Calculated properties

r2SCAN+U run on monoclinic Re3Ti5Sr6Ba2O24 (C2/m, #12) finished: E_form = -3.06 eV atom⁻¹
r²SCAN run on tetragonal silver aluminum telluride (AgAlTe2) (I-42d, #122) finished: elastic shear modulus = 17 GPa, tensile modulus = 47 GPa
r²SCAN run on Cu3Au-type Mn3Sb finished: net magnetization = 0.79 μ_B/atom
r2SCAN+rVV10 run on hexagonal SnGe2Sb (P63/mmc, #194) finished: net magnetization = 0.00 μ_B/atom
SCAN run on orthorhombic cesium strontium iodide (CsSrI3) (Cmcm, #63) finished: cell volume per atom = 47.6 A^3/atom
r²SCAN run on monoclinic Fe3MnB4 (Pm, #6), (012) surface finished: surface energy = 2.13 J m-2
r²SCAN run on monoclinic Cr7Zr8Si15 (C2, #5) finished: net magnetization = 0.00 μ_B/atom
GGA-PBEsol run on CrMn3Ga2 (P4mm) finished: elastic shear modulus = 111 GPa, tensile modulus = 282 GPa
r²SCAN run on trigonal Cr4Nb2C3 (P-3m1, #164), no spin finished: calculated energy band gap = 0.00 eV
r²SCAN run on rhombohedral GeSi3 (R-3, #148) finished: cell volume per atom = 19.0 A^3/atom
r2SCAN+rVV10 run on triclinic VNbO4F2 (P1, #1) finished: E_form = -2.89 eV atom⁻¹
r2SCAN+rVV10 run on ZrRuP2 (Pnma), no spin finished: E_form = -0.87 eV atom⁻¹
r2SCAN+U+rVV10 run on rhombohedral manganese ferrite (MnFe2O4) (R3m, #160) finished: incompressibility = 121 GPa [experiment: MnFe2O4 (spinel, Fd-3m): bulk modulus 185 GPa]
r2SCAN+rVV10 run on triclinic ZnSi2Bi2 (P1, #1) finished: cell volume per atom = 24.6 A^3/atom
r²SCAN run on Zr4V3CrAs4 (P21/m), (301) surface finished: surface energy = 1.93 J m-2
r²SCAN run on tetragonal MoTl2Se4 (I-42m, #121) finished: cell volume per atom = 34.0 A^3/atom
optB86b-vdW run on rhombohedral GeSe (R3m) finished: E_form = -0.25 eV atom⁻¹ [experiment: GeSe (Pnma): formation enthalpy -50.3 kJ/mol (298.15 K)]
r²SCAN run on CuMgGe3N5 (P21) finished: mass density = 5.47 g/cm3, decomposition energy ΔEd (compound minus competing phases) = 75 meV atom⁻¹, E_coh = 4.41 eV atom⁻¹
PBE0 run on tetragonal silica (SiO2) (I-4m2, #119) finished: calculated lowest direct bandgap = 8.24 eV, mass density = 1.59 g/cm3 [experiment: SiO2 (P42/mnm): optical gap 8.75 eV (single crystal, 290 K, optical absorption threshold); SiO2 (amorphous, fused quartz glass): density 2.2 g/cm³ (293 K)]
r²SCAN run on LaFeGeSi (Cmcm) finished: cell volume per atom = 19.5 A^3/atom
r2SCAN+U run on trigonal MnMgGe2O6 (P-3m1, #164) finished: mass density = 4.96 g/cm3, decomposition energy ΔEd (compound minus competing phases) = 175 meV atom⁻¹
LDA run on orthorhombic cobalt ditelluride (Pnnm, #58), compare: elements finished: DFT-LDA bandgap Eg = 0.00 eV [experiment: band gap 0 eV (a metal, no gap)]
r2SCAN+rVV10 run on orthorhombic ReNBr (Pmmn, #59) finished: cell volume per atom = 17.4 A^3/atom
DD-r2SCANH with spin-orbit coupling run on SrScAlTiO6 (P21) finished: energy by which the lowest direct gap exceeds the band gap with the DD-r2SCANH functional = 0.00 eV
r²SCAN run on rhombohedral scandium aluminate (ScAlO3) (R-3, #148) finished: mass density = 3.97 g/cm3, decomposition energy ΔEd (compound minus competing phases) = 70 meV atom⁻¹, E_coh = 6.74 eV atom⁻¹ [experiment: ScAlO3 (perovskite, Pnma): density 4.28 g/cm³]
r²SCAN run on orthorhombic Mn3TiSc2Si3 (Amm2, #38), (051) surface finished: surface energy = 1.89 J m-2
r²SCAN run on rhombohedral Bi4SnCa4 (R3m, #160) finished: E_form = -0.76 eV atom⁻¹
r²SCAN run on orthorhombic hafnium(IV) nitride (Hf3N4) (Pnma, #62) finished: calculated lowest direct bandgap = 1.18 eV [experiment: Hf3N4 (cubic Th3P4 type, I-43d): band gap 1.8 eV (nearly direct; spectroscopy combined with theory, soft X-ray spectroscopy)]
r²SCAN run on cubic IrLiK2H6 (Fm-3m, #225) finished: net magnetization = 0.00 μ_B/atom
r2SCAN+rVV10 run on tetragonal NbLa2O4 (I4/m, #87) finished: mass density = 6.18 g/cm3, decomposition energy ΔEd (compound minus competing phases) = 97 meV atom⁻¹, E_coh = 7.06 eV atom⁻¹
r2SCAN+rVV10 run on Zr2S5 (C2/m) finished: net magnetization = 0.00 μ_B/atom
GGA-PBEsol run on orthorhombic CoFe3La2Ge4 (C222, #21) finished: Allen–Dynes logarithmic average frequency = 16.5 meV, λ⟨ω²⟩ = 82 meV²